Calculated properties

Calculations on Pr2Ir3Ge5 (#72) with DFT-r2SCAN (remark: 4f levels left out) yield a calculated electronic band gap of 0.0 eV.
Calculations on Cd2NiTeO6 (#14) with r2SCAN+U yield a calculated electronic band gap of 1.9 eV.
Calculations on PbBiO(AsO4) (#12) with DFT-HSE06 yield a calculated electronic band gap of 3.8 eV.
Calculations on Fe3Co4Ge2 (#164) with DFT-r2SCAN yield a calculated electronic band gap of 0.0 eV.
With DFT-HSE06, we obtain for Mg4Sb2Te (#122) a calculated electronic band gap of 0.5 eV.
Calculations on Sr3Sc4O9 (#146) with DFT-HSE06 yield a calculated electronic band gap of 5.1 eV.
With DFT-HSE06, we obtain for In6WO12 (#148) a calculated electronic band gap of 3.7 eV.
With DFT-HSE06, we obtain for Na2ZnSe2 (#72) a calculated electronic band gap of 2.8 eV. Measurements on it find a band gap of 2.9 eV (powder, diffuse reflectance).
With r2SCANh, we obtain for Mg2CdS3 (#43) a calculated electronic band gap of 3.7 eV.
Calculations on LaZnGeO (#129) with DFT-r2SCAN yield a calculated electronic band gap of 0.0 eV.
With DFT-HSE06, we obtain for γ-Fe2WO6 a calculated electronic band gap of 3.0 eV.
With r2SCANh, we obtain for YCu8Ga7O16 (#12) (no spin) a calculated electronic band gap of 2.2 eV.
Calculations on PrLu31O32(O2)16 (#8) with DFT-r2SCAN (remark: 4f levels left out) yield a calculated electronic band gap of 4.3 eV.
With DFT-HSE06, we obtain for ordered PbTe0.5S0.5 (#166) a calculated electronic band gap of 1.0 eV.
Calculations on Mg2HgCdS4 (#121) with DD-r2SCANH with spin-orbit coupling yield a calculated electronic band gap of 3.2 eV.
With DFT-HSE06, we obtain for PbTi9O20 (#12) a calculated electronic band gap of 3.1 eV.